First-principles data

Cu2NF [P-4m2], (001) in-plane biaxial strain of -0.8% by DFT-PBE -> strain normal to the (001) plane 0.571 %
GaSc6N7 [Immm], (100) in-plane biaxial strain of -1% by DFT-PBEsol -> volume 11 Å³ per atom
TiMo3 [Pm-3n] by AM05 -> volume 15 Å³ per atom
ordered Sc0.5In0.5N [P3m1], (0001) in-plane biaxial strain of +1.2% by MACE-MPA-0 (machine-learned potential) -> energy relative to the unstrained cell 2.731 meV/atom, mean in-plane stress, positive in tension 2.328 GPa
Cr2O3 [R-3c], +0.5% biaxial strain in the (11-20) plane by DFT-PBE -> magnetic moment 0.0 μB per atom
GaN by GW (G₀W₀@PBE) -> computed smallest direct gap 2.800 eV; vs lab value: band gap = 3.5 eV (bulk)
AlIn3Sc2N6 [Fmmm], applied [010]–[001] shear of +0.75% by DFT-PBE (remark: doubtful: the k-points may have missed a band edge, or a crossing of bands) -> hole mass (harmonic mean over directions) 0.604 m_e
Na2Cd3Te4 [P-43m] by DFT-PBEsol -> lattice constant a 6.708 Å, density 4.917 g/cm³, mean distance to the nearest neighbour 2.893 Å, shortest distance from Na to its first shell of neighbours 2.884 Å, longest distance from Na to its first shell of neighbours 2.926 Å
In2ScYN4 [Cm] by GW (G₀W₀@PBE) -> computed smallest direct gap 1.803 eV
Ni3Nb [Pmmn], (010) in-plane biaxial strain of +2.4% by DFT-PBEsol -> volume 12 Å³ per atom; vs lab value: unstrained Ni3Nb (Pmmn): volume = 12.32 Å³/atom (diffraction)
SnTiPb2O6 [Pmm2], applied [010]–[001] shear of +5.4% by DFT-PBEsol -> energy relative to the unstrained cell 5.846 meV/atom, shear stress 3.142 GPa
ordered Hf0.5Zr0.5N [P4/mmm] by DFT-PBEsol -> density of states within about 0.2 eV of the Fermi level 0.306 states/eV per atom, mean Fermi velocity 10.19 10⁵ m/s, shear modulus (Hill average) 165.9 GPa, Young's modulus (Hill average) 415.9 GPa, elastic constant C11 494.4 GPa, elastic constant C12 241.7 GPa